Simulation summary

trigonal W3TeS5 in P321, trigonal by r2SCAN+rVV10 -> formation energy -0.76 eV per atom
cubic ordered Ga0.875Al0.125As in F-43m, cubic by r2SCAN+rVV10 -> formation energy -0.46 eV per atom
orthorhombic ZrMnAl in Imma, orthorhombic by DFT (r2SCAN) -> formation energy -0.42 eV per atom
monoclinic CsNaLa2Th5Sb8 in P2/m, monoclinic by r2SCAN+rVV10 -> formation energy -1.09 eV per atom
hexagonal Cs3K3Ge4O in P63mc, hexagonal by hybrid DFT (HSE06) -> formation energy -0.41 eV per atom
tetragonal LiAl7As6S2 in P-4m2, tetragonal by r2SCAN+rVV10 -> formation energy -0.80 eV per atom
tetragonal NaPdSi in P4/nmm, tetragonal by DFT (r2SCAN) -> formation energy -0.39 eV per atom
orthorhombic BaCdSiSe4 in Fdd2, orthorhombic by r2SCAN+rVV10 -> formation energy -1.19 eV per atom
orthorhombic AcAl3 in Cmcm, orthorhombic by DFT (r2SCAN) -> formation energy -0.42 eV per atom
tetragonal GeSe2 in P42/nmc, tetragonal by HSE06+D3 -> formation energy -0.28 eV per atom; vs expt.: GeSe2 (P21/c): formation enthalpy = -102 kJ/mol (by combustion calorimetry in fluorine)
orthorhombic ZnThSe3 in Cmcm, orthorhombic by DFT (r2SCAN) -> formation energy -1.46 eV per atom
hexagonal Ba2LaIn4B4N4 in P-6m2, hexagonal by DFT-PBEsol -> formation energy -0.90 eV per atom